First-principles data

compound, space group, system, method, result, experiment
TaMoRuIr5, Pmm2, -, DFT-r2SCAN, cell length a 3.871 Å; unit-cell parameter b 3.896 Å; length of lattice vector c 7.756 Å; volumetric mass density 19.01 g/cm³; average nearest-neighbor distance 2.711 Å, -
Al5P4Sb, R3m, uniaxial [0001] strain of +0.75%, DFT-HSE06, cell length a 3.954 Å; length of lattice vector c 49.07 Å; volumetric mass density 2.853 g/cm³; average nearest-neighbor distance 2.400 Å; distance from phosphorus to the closest atom in its first coordination shell 2.373 Å; longest P bond length in the first coordination shell 2.408 Å, -
ilmenite-type ZnTiO3, R-3, +0.5% uniaxial strain along [0001], DFT-HSE06, cell length a 5.068 Å; length of lattice vector c 14.00 Å; volumetric mass density 5.158 g/cm³; average nearest-neighbor distance 1.900 Å; distance from oxygen to the closest atom in its first coordination shell 1.867 Å; longest O bond length in the first coordination shell 2.249 Å, "unstrained ZnTiO3 (R-3): density 5.12 g/cm³ (298 K); unstrained ZnTiO3 (ecandrewsite (ilmenite type), R-3): a = 5.077, c = 13.92 Å (powder)"
SrLaAgSe3, C2/m, -0.75% biaxial strain in the (010) plane, DFT-HSE06, cell length a 18.68 Å; unit-cell parameter b 4.270 Å; length of lattice vector c 8.654 Å; volumetric mass density 5.669 g/cm³; average nearest-neighbor distance 2.883 Å; distance from silver to the closest atom in its first coordination shell 2.680 Å, -
Cs2HfF4Br2, C2/m, -, DFT-r2SCAN, cell length a 14.37 Å; unit-cell parameter b 6.434 Å; length of lattice vector c 5.509 Å; volumetric mass density 4.438 g/cm³; average nearest-neighbor distance 2.359 Å; conventional unit cell angle β 91.97 deg, -
Nb2AlC MAX phase, P63/mmc, +2.4% uniaxial strain along [11-20], DFT-r2SCAN, cell length a 3.110 Å; length of lattice vector c 13.83 Å; volumetric mass density 6.356 g/cm³; average nearest-neighbor distance 2.347 Å; distance from carbon to the closest atom in its first coordination shell 2.175 Å; longest C bond length in the first coordination shell 2.199 Å, "unstrained Nb2AlC (P63/mmc): a = 3.107, c = 13.888 Å (X-ray diffraction), density 6.44 g/cm³ (ceramic)"
InAl3P4, Amm2, under biaxial strain of +2% in the (100) plane, DFT-PBEsol, cell length a 3.890 Å; unit-cell parameter b 8.037 Å; length of lattice vector c 11.36 Å; volumetric mass density 2.991 g/cm³; average nearest-neighbor distance 2.406 Å; distance from phosphorus to the closest atom in its first coordination shell 2.378 Å, -
Ba2UPbO6, Fm-3m, -, DFT-PBEsol, cell length a 8.909 Å; volumetric mass density 7.665 g/cm³; average nearest-neighbor distance 2.316 Å, -
Sc4Si3GeO14, R-3m, -, DFT-HSE06, cell length a 6.605 Å; length of lattice vector c 16.28 Å; volumetric mass density 4.541 g/cm³; average nearest-neighbor distance 1.850 Å, -
W2N3, P63/mmc, +3.6% uniaxial strain along [0001], r2SCAN+D3(BJ), cell length a 2.887 Å; length of lattice vector c 15.95 Å; volumetric mass density 11.82 g/cm³; average nearest-neighbor distance 2.046 Å; distance from tungsten to the closest atom in its first coordination shell 2.003 Å; longest W bond length in the first coordination shell 2.217 Å, "unstrained W2N3 (P63/mmc): a = 2.89, c = 15.286 Å"
W2V2STe7, P3m1, under biaxial strain of +2% in the (0001) plane, r2SCAN+rVV10, cell length a 3.587 Å; length of lattice vector c 27.52 Å; volumetric mass density 7.553 g/cm³; average nearest-neighbor distance 2.681 Å; distance from tellurium to the closest atom in its first coordination shell 2.704 Å; longest Te bond length in the first coordination shell 2.754 Å, -
Sn4H8N2S2, C2/c, -, r2SCAN+rVV10, cell length a 14.27 Å; unit-cell parameter b 5.547 Å; length of lattice vector c 13.35 Å; volumetric mass density 3.659 g/cm³; average nearest-neighbor distance 1.769 Å; conventional unit cell angle β 98.88 deg, -
USbBi, P4/nmm, +2.4% biaxial strain in the (001) plane, DFT-PBEsol, cell length a 4.457 Å; length of lattice vector c 8.527 Å; volumetric mass density 11.15 g/cm³; average nearest-neighbor distance 3.081 Å; distance from antimony to the closest atom in its first coordination shell 3.046 Å; longest Sb bond length in the first coordination shell 3.182 Å, -
Nb2NiPt, Pmm2, at 2 GPa, DFT-r2SCAN, cell length a 2.742 Å; unit-cell parameter b 4.490 Å; length of lattice vector c 4.925 Å; volumetric mass density 12.04 g/cm³; average nearest-neighbor distance 2.724 Å; ⟨d⟩ from the Nb site to its 12 NNs 2.786 Å, -
Ba2PbTiO6, Fm-3m, -, DFT-PBEsol, cell length a 8.236 Å; volumetric mass density 7.441 g/cm³; average nearest-neighbor distance 2.170 Å; distance from oxygen to the closest atom in its first coordination shell 1.959 Å; longest O bond length in the first coordination shell 2.158 Å, -
MgPd4O8, R-3m, -, DFT-r2SCAN, cell length a 6.146 Å; length of lattice vector c 14.80 Å; volumetric mass density 5.947 g/cm³; average nearest-neighbor distance 2.037 Å; distance from magnesium to the closest atom in its first coordination shell 2.120 Å; longest Mg bond length in the first coordination shell 2.120 Å, -
C6H4BCl3N2Se, C2/m, at 3 GPa, r2SCAN+D3(BJ), cell length a 14.75 Å; unit-cell parameter b 6.611 Å; length of lattice vector c 9.658 Å; volumetric mass density 2.401 g/cm³; average nearest-neighbor distance 1.341 Å; distance from carbon to the closest atom in its first coordination shell 1.074 Å, "C6H4BCl3N2Se (C2/m): a = 15.302, b = 7.259, c = 10.037 Å (single crystal, single-crystal X-ray diffraction, on the paper's own axes)"
Ruddlesden–Popper K2SrTa2O7, -, -, DFT-HSE06, cell length a 3.976 Å; length of lattice vector c 21.86 Å; volumetric mass density 6.148 g/cm³; average nearest-neighbor distance 2.145 Å, "a = 3.986, c = 21.785 Å (diffraction)"
VCo6Ge, P4/mmm, under biaxial strain of -1% in the (001) plane, DFT-PBEsol, cell length a 3.517 Å; length of lattice vector c 6.898 Å; volumetric mass density 9.288 g/cm³; average nearest-neighbor distance 2.455 Å; distance from cobalt to the closest atom in its first coordination shell 2.447 Å; longest Co bond length in the first coordination shell 2.487 Å, -
Sr3Zn4Si2, C2/m, under biaxial strain of +0.75% in the (001) plane, DFT-r2SCAN, cell length a 11.80 Å; unit-cell parameter b 4.346 Å; length of lattice vector c 8.743 Å; volumetric mass density 4.380 g/cm³; average nearest-neighbor distance 2.752 Å; distance from strontium to the closest atom in its first coordination shell 3.283 Å, -
C6H8O4, P1, at 4 GPa, r2SCAN+D3(BJ), cell length a 4.176 Å; unit-cell parameter b 4.186 Å; length of lattice vector c 7.718 Å; volumetric mass density 1.811 g/cm³; average nearest-neighbor distance 1.092 Å, -
La5P4As, Immm, -, DFT-r2SCAN, cell length a 4.308 Å; unit-cell parameter b 6.094 Å; length of lattice vector c 21.54 Å; volumetric mass density 5.248 g/cm³; average nearest-neighbor distance 3.033 Å, -
stibnite-type Bi2S3, -, uniaxial [001] strain of -3%, r2SCAN+D3(BJ), cell length a 11.47 Å; unit-cell parameter b 4.011 Å; length of lattice vector c 10.74 Å; volumetric mass density 6.915 g/cm³; average nearest-neighbor distance 2.666 Å; distance from bismuth to the closest atom in its first coordination shell 2.621 Å, "Bi2S3 (Pnma): a = 11.345, b = 3.994, c = 11.193 Å (diffraction, on the paper's own axes); unstrained Bi2S3 (Pnma): density 6.73 g/cm³"
Sr2PdLiAs2, P-6m2, -, DFT-r2SCAN, cell length a 4.351 Å; length of lattice vector c 8.641 Å; volumetric mass density 5.139 g/cm³; average nearest-neighbor distance 2.771 Å; distance from arsenic to the closest atom in its first coordination shell 2.512 Å; longest As bond length in the first coordination shell 2.512 Å, -